Calculated properties

InGaS2 (space group P-6m2) (-1.5% uniaxial strain along [0001]) was studied in PBE+D3(BJ), where its theoretical band gap equals 0.94 eV. Zn (space group I-43d) was studied in LDA, where its theoretical band gap equals 0.00 eV. As measured, Zn (P63/mmc) has a band gap of 0 eV (a metal, no gap). ScHF (space group F-43m) was studied in LDA, where its theoretical band gap equals 0.00 eV. HfSSe (space group P-3m1, no. 164) was studied in GW (G0W0@PBE), where its theoretical band gap equals 1.38 eV. γ-tellurium(IV) oxide (+1% biaxial strain in the (100) plane) was studied in PBE0@PBE, where its theoretical band gap equals 4.75 eV. When unstrained TeO2 (P41212) is measured, the optical gap is 3.5 eV. KLi6BiO6 (space group R-3m) (+0.5% uniaxial strain along [1-100]) was studied in PBE, where its theoretical band gap equals 1.52 eV. Within PBE0@PBE, a 2D sheet of LiO4Br is found to have a theoretical band gap of 6.43 eV. Within PBE+D3(BJ), ordered WS1.5Te0.5 (space group Imm2, no. 44) (+1% uniaxial strain along [100]) is found to have a theoretical band gap of 0.47 eV. Within r²SCAN, Ti3VSi4 (space group Pmmm, no. 47) is found to have a theoretical band gap of 0.00 eV. ordered AlAs0.5P0.5 (space group P-4m2, no. 115) was studied in PBE0@PBE, where its theoretical band gap equals 2.50 eV. Within AM05, CaTi4P6O24 (space group R-3, no. 148) (+2.25% uniaxial strain along [0001]) is found to have a theoretical band gap of 2.98 eV. InGaAlN3 (space group Cm, no. 8) (+1.5% biaxial strain in the (001) plane) was studied in HSE06@PBE, where its theoretical band gap equals 2.28 eV. Within HSE03, β-quartz silicon(IV) oxide is found to have a theoretical band gap of 7.23 eV. In the lab, SiO2 (amorphous, fused silica) shows a band gap of 9.0 eV (298 K). tetragonal hafnium(IV) oxide (+2% biaxial strain in the (001) plane) was studied in PBEsol, where its theoretical band gap equals 4.33 eV. Experimentally, HfO2 (phase not stated) has a band gap of 6.0 eV (gate oxide). Within rSCAN, Cu3Se2 (space group P4mm) is found to have a theoretical band gap of 0.00 eV. Within revTPSS, YNbO4 (space group I-4m2) is found to have a theoretical band gap of 1.89 eV. In the lab, YNbO4 (C2/c) shows a band gap of 4.1 eV (powder, absorption edge and luminescence excitation).